DFT results

Within MACE-MPA-0 (machine-learned potential), LuScTi4Co6 [I4/mmm] (at 5 GPa) is found to have a lowest optical-branch frequency at the BZ center (negative for an imaginary mode) of 79.53 cm^-1.

Within HSE12s, Si5CGe4 [#119] (pressurized to 6 GPa) is found to have a mean atomic volume of 17.7 A^3/atom.

Cd2Zn4TeSSe4 [P1] was studied in DFT-LDA, where its directional harmonic mean hole mass ⟨1/mh*⟩⁻¹ equals 0.193 m_0 and its mixing enthalpy with respect to Cm CdZn2SSe2 and Cm CdZn2TeSe2 equals 6.849 meV atom⁻¹.

AlGaV2O8 [C2/m] was studied in DFT (r2SCAN), where its mean electronic dielectric constant ε∞ equals 4.004 and its n∞ (orientational average) equals 2.001.

V3ZrS5Te3 [P3m1] was studied in PBEsol+SOC, where its net magnetic moment μ equals 0.27 μB/atom.

CsCdCuSe2 [#67] was studied in DFT (PBEsol) (remark: without LO-TO splitting), where its maximum zone-center phonon frequency (no LO-TO splitting) equals 312 cm^-1.

Within PET-OMat-S (machine-learned potential), Y2SbSe [#12] is found to have a highest zone-center phonon frequency of the computed cell of 181.2 cm^-1.

Within DFT-LDA, CaCoMnGe2 [I-4m2] (+1% biaxial strain in the (001) plane) is found to have an average DOS within approximately ±0.2 eV of the Fermi level of 0.709 states/eV per atom, a spin polarization around the Fermi energy of -42.29 % and a maximum atom-resolved spin moment of 2.147 μB.

In2Al2NP3 [#38] ((001)-plane biaxial strain: -3%) was studied in PBEsol+D3(BJ), where its ΔE vs. the undeformed cell equals 12.48 meV atom⁻¹ and its average in-plane normal stress (+ tensile, − compressive) equals -3.502 GPa.

CsPb2F5 [#139] (uniaxial strain ∥ [100]: +0.8%) was studied in r2SCAN+rVV10+SOC, where its ΔE vs. the undeformed cell equals 0.276 meV atom⁻¹ and its σ (uniaxial, tension positive) equals 0.596 GPa.

Sc2C3N6 [#12] was studied in PET-OMAD-S (machine-learned potential), where its incompressibility equals 120 GPa.

stannite copper cadmium tin sulphide was studied in B1WC, where its mean atomic volume equals 20.7 A^3/atom.

ZrNi4Ga [#216] was studied in optB88-vdW, where its average DOS within approximately ±0.2 eV of the Fermi level equals 0.841 states/eV per atom.

Within DFT (PBEsol), ZrNbAs [#139] ((001)-plane biaxial strain: -0.8%) is found to have an average DOS within approximately ±0.2 eV of the Fermi level of 0.533 states/eV per atom and an average in-plane normal stress (+ tensile, − compressive) of -2.322 GPa.

In the lab, unstrained Li3N (hexagonal alpha-Li3N, P6/mmm) shows a band gap of 2.18 eV (single crystal, optical measurement). Within WC, Li3N [Pm-3m] (+2% uniaxial strain along [001], other dimensions held) is found to have a computed electronic band gap of 0.76 eV.

ordered Rb0.5K2.5P [#156] ((0001)-plane biaxial strain: -0.75%) was studied in hybrid DFT (HSE06), where its a-axis lattice constant equals 5.673 angstrom, its unit cell dimension c equals 10.25 angstrom, its crystal density equals 1.994 g/cc, its average nearest-neighbor distance equals 3.333 angstrom, its shortest K–neighbor distance in the first coordination shell equals 3.275 angstrom and its distance from potassium to the furthest atom in its first coordination sphere equals 3.728 angstrom.

Within MS-B86bl, BaAg2SiSe4 [#121] ((001)-plane biaxial strain: +0.5%) is found to have a ΔE vs. the undeformed cell of 0.266 meV atom⁻¹ and an average in-plane normal stress (+ tensile, − compressive) of 0.328 GPa.

Within DFT (r2SCAN), CoPt2Cu3 [Cmcm] is found to have an average DOS within approximately ±0.4 eV of the Fermi level of 0.586 states/eV per atom, a spin polarization around the Fermi energy of -31.88 % and a maximum atom-resolved spin moment of 2.109 μB.

Ti4PtLi [#123] was studied in PET-OMat-S (machine-learned potential) (remark: without LO-TO splitting), where its maximum zone-center phonon frequency (no LO-TO splitting) equals 379 cm^-1.

IrIn2 [#123] was studied in DFT (r2SCAN), where its mean atomic volume equals 20.4 A^3/atom.

Within DFT-LDA, Nb2Zn [#140] is found to have an average DOS within approximately ±0.2 eV of the Fermi level of 0.816 states/eV per atom.

Within DFT (r2SCAN), SrTlClBr2 [P21/m] is found to have a static dielectric constant κ of 8.9.

Within DFT (PBEsol), BePbSb2 [I-42d] (+1% biaxial strain in the (100) plane) is found to have a computed electronic band gap of 0.00 eV.

Within DFT (PBEsol), MgCd2Zn2S5 [Imm2] (+1% biaxial strain in the (001) plane) (remark: without LO-TO splitting) is found to have a maximum zone-center phonon frequency (no LO-TO splitting) of 377 cm^-1.